DFT results

r2SCAN+rVV10 gives rhombohedral Cr1 Se3 V1 [R-3] a mean atomic volume of 20 Å³ per atom.
DFT-r2SCAN predicts that tetragonal La3 O2 Sn1 [I4/mmm] has a mean atomic volume of 24 Å³ per atom.
r2SCAN+rVV10 gives Ba2PtSn6 [Amm2] a mean atomic volume of 31 Å³ per atom.
r2SCANh gives Al2SiTe [I-42d] a mean atomic volume of 26 Å³ per atom.
r2SCANh gives triclinic Ba1 Mg7 O32 Zn24 [P1] a mean atomic volume of 12 Å³ per atom.
DFT-r2SCAN predicts that monoclinic Ga3 La3 Pt8 [C2/m] has a mean atomic volume of 20 Å³ per atom.
DFT-r2SCAN predicts that hexagonal Hg1 Pr1 Tl1 [P-62m] has a mean atomic volume of 28 Å³ per atom.
r2SCAN+rVV10 gives rhombohedral Hf2 Te3 [R-3] a mean atomic volume of 28 Å³ per atom.
DFT-r2SCAN gives tetragonal ordered PtSe0.25S0.75 [P-4m2] a mean atomic volume of 19 Å³ per atom.
r2SCAN+rVV10 gives orthorhombic Bi1 Se4 Y6 [Cmcm] a mean atomic volume of 26 Å³ per atom.
DFT-r2SCAN predicts that orthorhombic hafnium diphosphide [Pnma] has a mean atomic volume of 16 Å³ per atom.
DFT-r2SCAN predicts that trigonal C1 Zr36 [P-3m1] (nonmagnetic calculation) has a mean atomic volume of 23 Å³ per atom.
r2SCAN+U gives BiZn4Cr3(P2O7)4 [P1] a mean atomic volume of 11 Å³ per atom.
r2SCAN+rVV10 predicts that hexagonal Li2O2 [P63/mmc] has a mean atomic volume of 8 Å³ per atom. In the lab, it shows a volume of 8.47 Å³/atom (diffraction).
DFT-r2SCAN predicts that orthorhombic Pd3 Si3 Zr1 [Cmcm] has a mean atomic volume of 15 Å³ per atom. Experimentally, Pd3 Si3 Zr1 (Cmcm) has a volume of 14.91 Å³/atom (295 K, diffraction).
DFT-r2SCAN predicts that HfAl8C7 [R-3m] has a mean atomic volume of 12 Å³ per atom.
r2SCAN+U predicts that Mg5VO6 [C2/m] has a mean atomic volume of 9 Å³ per atom.
DFT-r2SCAN predicts that cubic Ba2 Bi1 Ho1 O6 [Fm-3m] has a mean atomic volume of 16 Å³ per atom.
r2SCAN+rVV10 predicts that hexagonal Co1 Mg1 O1 S1 [P63mc] has a mean atomic volume of 14 Å³ per atom.
r2SCAN+rVV10 gives tetragonal Eu2 Y1 [I4/mmm] a mean atomic volume of 38 Å³ per atom.
r2SCAN+rVV10 gives monoclinic Cr1 Ni1 Te4 [C2/m] a mean atomic volume of 25 Å³ per atom.
DFT-r2SCAN predicts that BaP3 [C2/m] has a mean atomic volume of 25 Å³ per atom.
DFT-r2SCAN predicts that tetragonal lithium titanosilicate [P4/nmm] has a mean atomic volume of 10 Å³ per atom.
r2SCANh predicts that tetragonal Pr1 Te4 Tl1 [P4/nbm] has a mean atomic volume of 35 Å³ per atom.